DFT results

| Compound | Space group | Case | Method | Remark | top zone-centre optical mode [cm-1] | experiment |
|---|---|---|---|---|---|---|
| Au₅Sb | R32 | - | PBEsol | without LO-TO splitting | 146 | - |
| Al₂Cu | P3̄m1 | biaxially strained by +1% in the (0001) plane | PET-OMat-S (machine-learned potential) | without LO-TO splitting | 330 | - |
| ordered AlP₀.₅Sb₀.₅ | R3m | - | LDA | without LO-TO splitting | 420 | - |
| ordered Ta₀.₅Nb₀.₅Sb | Cm | - | PBEsol | without LO-TO splitting | 240 | - |
| ordered ZnSe₀.₅Te₀.₅ | R3m | - | PET-OMAD-S (machine-learned potential) | without LO-TO splitting | 211 | - |
| L12 NbRu₃ | - | - | rVV10 | without LO-TO splitting | 203 | - |
| hcp cadmium | P6₃/mmc | - | r2SCAN | without LO-TO splitting | 95 | - |
| WHfO₄ | Cmmm | - | MACE-MPA-0 (machine-learned potential) | doubtful: it relaxed to a cell whose proportions differ from the given one's by over 8%; without LO-TO splitting | 664 | - |
| B₃V₃N₈ | Pm | - | PET-OMat-S+D3(BJ) (machine-learned potential) | without LO-TO splitting | 1318 | - |
| ZB gallium arsenide | - | uniaxially strained by +1% along [110] | PBE | without LO-TO splitting | 257 | unstrained GaAs (F-43m): highest zone-centre phonon 267.5 cm⁻¹ (zone-centre TO phonon) |
| GaSe | - | sheet, +1.5% biaxial strain in its plane | r2SCAN | without LO-TO splitting | 303 | - |
| Pb₂FeI₆ | Fm3̄m | - | SevenNet-l3i5 (machine-learned potential) | without LO-TO splitting | 185 | - |